Crystal; Space group; System; Theory; Remark; Highest phonon wavenumber at q = 0 (without LO–TO splitting) [cm-1]; expt.
trigonal CdMgO₃Zn; P3m1, trigonal; -; PBEsol; without LO-TO splitting; 582; -
Al4AsSb3; P3m1; -; PBE; without LO-TO splitting; 342; -
tetragonal Si₃Sn; P4̄m2, tetragonal; under biaxial strain of +1% in the (110) plane; PBEsol; without LO-TO splitting; 448; -
orthorhombic HfN₃NbZr; Imm2, orthorhombic; -; MACE-MPA-0 (machine-learned potential); without LO-TO splitting; 503; -
monoclinic Cd₅Hg₃Te₈; Cm, monoclinic; -; PET-MAD-S 1.6 (machine-learned potential); without LO-TO splitting; 151; -
trigonal SSeW; P3̄m1, trigonal; +1.5% strain along [112̄0], no Poisson relaxation; PBE+D3(BJ); without LO-TO splitting; 417; SSeW (Janus 2H-type monolayer, P3m1): highest zone-centre phonon = 420 cm⁻¹ (monolayer, 298 K, Raman)
tetragonal ZnSe (zinc(II) selenide); P4/nmm, tetragonal; under biaxial strain of +3% in the (001) plane; PBEsol+D3(BJ)-ATM; without LO-TO splitting; 229; unstrained ZnSe (zinc blende, F-43m): highest zone-centre phonon = 205 cm⁻¹ (powder, 300 K, Raman scattering)
OSe₃W₂; -; nanosheet; PBE; without LO-TO splitting; 533; -
tetragonal HfNbO₄; P4̄m2, tetragonal; -; MACE-MPA-0 (machine-learned potential); without LO-TO splitting; 603; -
CdHgS2; P-4m2; +2% uniaxial strain along [110]; Stillinger-Weber (force field); without LO-TO splitting; 367; -
orthorhombic MgO₂Zn; Pmn2₁, orthorhombic; under biaxial strain of +0.5% in the (001) plane; PBEsol; without LO-TO splitting; 581; -
LaMn2Co3; P6/mmm; -; MACE-MPA-0 (machine-learned potential); without LO-TO splitting; 278; -
monoclinic Br₆CsLi₄Rb; C2/m, monoclinic; -; PET-OMAD-S (machine-learned potential); without LO-TO splitting; 325; -
orthorhombic O₄SiW; Cmmm, orthorhombic; -; PBEsol; without LO-TO splitting; 896; -
rhombohedral As₅Bi₃; R3m, rhombohedral; -; MACE-MPA-0 (machine-learned potential); "doubtful: it relaxed to a cell whose proportions differ from the given one's by over 8%; without LO-TO splitting"; 187; -
tetragonal AlN₅Sc₄; I4/mmm, tetragonal; -; PBE; without LO-TO splitting; 743; -
InGaSeTe; R3m; +1.5% biaxial strain in the (0001) plane; PBE+D3(BJ); without LO-TO splitting; 245; -
monoclinic Cl₂HMgNa; P2/m, monoclinic; -; SevenNet-0+D3(BJ) (machine-learned potential); without LO-TO splitting; 1958; -
rhombohedral CdSeTeZn; R3m, rhombohedral; under biaxial strain of -1.6% in the (0001) plane; Stillinger-Weber (force field); without LO-TO splitting; 302; -
NiCo5Pd2; P3m1; -; MACE-MPA-0 (machine-learned potential); without LO-TO splitting; 246; -
NiCu2Ag; P4/mmm; -; PET-OMat-S (machine-learned potential); without LO-TO splitting; 232; -
Cs2TiF6; P-3m1; +1.5% biaxial strain in the (0001) plane; PBEsol; without LO-TO splitting; 574; -
orthorhombic BrCl₃Li₄; Cmmm, orthorhombic; -3% uniaxial strain parallel to [100]; PBE; without LO-TO splitting; 402; -
trigonal Al₃As₂Sb; P3m1, trigonal; +1% biaxial strain parallel to (0001), zero out-of-plane strain; r2SCAN; without LO-TO splitting; 373; -
tetragonal CuO (copper(II) oxide); P4₂/mmc, tetragonal; shear strain of +1.5% between the [110] and [001] directions; MACE-MPA-0 (machine-learned potential); without LO-TO splitting; 459; unstrained CuO (monoclinic tenorite, C2/c): highest zone-centre phonon = 633.5 cm⁻¹ (powder, in situ Raman)
LiInOTe; Pmm2; -2.25% biaxial strain in the (001) plane, other dimensions held; r2SCAN; "doubtful: it relaxed to a cell whose proportions differ from the given one's by over 8%; without LO-TO splitting"; 467; -
monoclinic Co₂NiPtSi₄; Pm, monoclinic; -; MACE-MPA-0 (machine-learned potential); without LO-TO splitting; 391; -
monoclinic BGa₃N₈Sc₄; Pm, monoclinic; -; PET-OMat-S (machine-learned potential); without LO-TO splitting; 951; -
trigonal CdS₂Zn; P3m1, trigonal; -; r2SCAN; without LO-TO splitting; 340; -
orthorhombic Ca₃SeSi; Imma, orthorhombic; under biaxial strain of -2% in the (001) plane; MACE-MPA-0+D3(BJ) (machine-learned potential); without LO-TO splitting; 254; -
La2CdMoO6; R-3; -; MACE-MPA-0 (machine-learned potential); without LO-TO splitting; 636; -
LaMgSi; I41md; -; PBE; "doubtful; without LO-TO splitting"; 484; -